PBE+D3(BJ) run on wurtzite CuCl, (112̄0) slab, t_film = 5.6 Å finished: EA = 3.35 eV
PBE run on RuNiSi₄ (space group P4/mmm, no. 123), ruthenium-site palladium (Pd_{Ru}), on 1 of 4 sublattice sites finished: substitution energy E_sub = 0.09 eV
PET-MAD-S 1.6 (machine-learned potential) run on zincblende TaC finished: cell volume per atom = 14.0 A^3/atom [observed: TaC (Fm-3m): volume 11.04 Å³/atom (diffraction)]
PBE run on Ag₃Sb (space group Pmmn, no. 59), (100) slab, t_film = 4.8 Å finished: average DOS within approximately ±0.2 eV of the Fermi level = 0.190 states/eV per atom